Simulation summary

Within DFT-PBE, C6 Hf2 Ta3 W1 in C2 (-2% strain applied along the [100] axis) is found to have a lattice parameter a of 5.414 Å, a cell length b of 9.618 Å, a c-axis length of 5.546 Å, a density of 14.09 g cm⁻³, an average nearest-neighbor distance of 2.228 Å and a minimum first-shell coordination distance d_min of C of 2.220 Å.
Na2BiSbO6 in R3 (-0.5% biaxial strain in the (0001) plane) was studied in DFT-r2SCAN, where its lattice parameter a equals 5.430 Å, its c-axis length equals 15.87 Å, its density equals 5.810 g cm⁻³, its average nearest-neighbor distance equals 2.074 Å, its minimum first-shell coordination distance d_min of Bi equals 2.095 Å and its maximum first-shell Bi–neighbour separation r_max equals 2.140 Å.
As measured, Nd2NiRuO6 (P21/c) has a = 5.43, b = 5.679 Å (powder XRD, on the paper's own axes). Nd2NiRuO6 in P21/c was studied in PBE+U, where its lattice parameter a equals 5.449 Å, its cell length b equals 5.805 Å, its c-axis length equals 9.453 Å and its angle between the a and c axes of the conventional cell equals 124.8 °.
Within DFT-PBEsol, Fe7CoMnNi5 in P4mm (remark: doubtful) is found to have a lattice parameter a of 2.459 Å, a c-axis length of 24.67 Å, a density of 8.888 g cm⁻³ and an average nearest-neighbor distance of 2.456 Å.
Within DFT-PBEsol, Zn3PSb in P3m1 (at 2 GPa) is found to have a lattice parameter a of 3.924 Å, a c-axis length of 6.829 Å, a density of 6.362 g cm⁻³, an average nearest-neighbor distance of 2.503 Å and a mean distance between the Zn site and its first-shell neighbors of 2.702 Å.
Within DFT-r2SCAN, Br6 Cs2 Pb1 Sn1 in I4/mmm is found to have a lattice parameter a of 8.318 Å, a c-axis length of 11.79 Å, a density of 4.360 g cm⁻³ and an average nearest-neighbor distance of 3.168 Å.
Within DFT-PBEsol, Co2 In1 Sb1 in P2₁ is found to have a lattice parameter a of 4.933 Å, a cell length b of 4.919 Å, a c-axis length of 4.980 Å, a density of 9.757 g cm⁻³, an average nearest-neighbor distance of 2.523 Å and an angle between the a and c axes of the conventional cell of 93.24 °.
Within rev-vdW-DF2, Ge1 Pt1 Sb2 Te5 in P3m1 ((0001) biaxial strain, ε = +0.75%) is found to have a lattice parameter a of 4.192 Å, a c-axis length of 16.73 Å, a density of 7.495 g cm⁻³, an average nearest-neighbor distance of 2.916 Å, a minimum first-shell coordination distance d_min of Pt of 2.778 Å and a maximum first-shell Pt–neighbour separation r_max of 2.786 Å.
Experimentally, KBa4Sb3O (I4/mcm) has a = 8.824, c = 16.594 Å. Within DFT-PBE, KBa4Sb3O in I4/mcm is found to have a lattice parameter a of 8.955 Å, a c-axis length of 16.84 Å, a density of 4.770 g cm⁻³ and an average nearest-neighbor distance of 2.894 Å.
Measurements on FeRh (Pm-3m) find a = 2.993 Å (diffraction). Within DFT-PBEsol, B2 FeRh is found to have a lattice parameter a of 2.975 Å, a density of 10.01 g cm⁻³ and an average nearest-neighbor distance of 2.576 Å.
N5 Sc3 Y2 in C2/m was studied in DFT-PBEsol, where its lattice parameter a equals 10.33 Å, its cell length b equals 4.655 Å, its c-axis length equals 7.316 Å, its density equals 5.093 g cm⁻³, its average nearest-neighbor distance equals 2.255 Å and its angle between the a and c axes of the conventional cell equals 134.8 °.
In experiments on unstrained GeO2 (P42/mnm), a = 4.396 Å (298 K, X-ray powder diffraction). In experiments on unstrained GeO2 (tetragonal, P42/mnm), the density is 6.239 g/cm³ (298 K). Within DFT (LDA), rutile GeO₂ in P4₂/mnm ((001) biaxial strain, ε = +1.6%) is found to have a lattice parameter a of 4.442 Å, a c-axis length of 2.836 Å, a density of 6.210 g cm⁻³, an average nearest-neighbor distance of 1.866 Å, a minimum first-shell coordination distance d_min of Ge of 1.866 Å and a maximum first-shell Ge–neighbour separation r_max of 1.928 Å.
Bi1 O6 Pb2 V1 in P4/mmm was studied in DFT-PBEsol (remark: not the ground state), where its lattice parameter a equals 4.152 Å, its c-axis length equals 8.125 Å, its density equals 9.133 g cm⁻³ and its average nearest-neighbor distance equals 2.119 Å.
Within DFT-PBEsol, Cs2O6BrCl in Cm is found to have a lattice parameter a of 6.616 Å, a cell length b of 6.385 Å, a c-axis length of 9.237 Å, a density of 4.067 g cm⁻³, an average nearest-neighbor distance of 1.908 Å and an angle between the a and c axes of the conventional cell of 93.00 °.
As measured, Ta5Si3 (P63/mcm) has a = 7.459, c = 5.215 Å (hexagonal, stabilized by carbon, nitrogen and boron) and a density of 13.06 g/cm³ (hexagonal, theoretical density). hexagonal Ta₅Si₃ in P6₃/mcm was studied in DFT-PBEsol, where its lattice parameter a equals 7.463 Å, its c-axis length equals 5.220 Å, its density equals 13.04 g cm⁻³ and its average nearest-neighbor distance equals 2.589 Å.
Ba1 Co2 F7 Na1 in Imma was studied in PBE+U, where its lattice parameter a equals 7.619 Å, its cell length b equals 7.852 Å and its c-axis length equals 10.81 Å.